Compound; Symmetry; Case; Theory; Calculated E_gap [eV]; lab value
ZrSe2 (zirconium(IV) selenide); -; two-dimensional crystal; HSEsol; 1.00; -
MgSiN2; R3m; -3% biaxial strain in the (0001) plane; DFT-PBE; 1.54; unstrained MgSiN2 (wurtzite-type superstructure, orthorhombic, Pna21): band gap 5.6 eV (powder, X-ray absorption and emission spectroscopy)
AgGaS2 (silver gallium disulfide); P-6m2; -; hybrid DFT (HSE06); 0.00; AgGaS2 (I-42d): band gap 2.62 eV (298 K)
Ta2Se3S; -; sheet; DFT-PBE; 0.00; -
TiMoIr3Co3; P-4m2; biaxially strained by -1% in the (001) plane; LAK; 0.00; -
AgIn2; I4/mmm; -; DFT-PBEsol; 0.00; AgIn2 (C16, I4/mcm): band gap 0 eV (a metal, no gap)
Ba2Ta2O7; Imma; biaxially strained by +0.75% in the (010) plane; HSE06@PBE; 4.81; -
Al2NP; P3m1; biaxially strained by +1% in the (0001) plane; hybrid DFT (HSE06); 0.33; -
Pr2O3; P6/mmm; -; hybrid DFT (HSE06); 1.11; Pr2O3 (P-3m1): band gap 3.9 eV (single crystal, optical absorption edge)
MnFePtNi9; P4mm; biaxially strained by -1.6% in the (110) plane; DFT-PBEsol; 0.00; -
CaMg2Bi2; P-3m1; -; hybrid DFT (HSE06); 1.06; -
MgS (magnesium monosulfide); P63mc; biaxially strained by -3% in the (0001) plane; HSE06@PBE; 4.53; -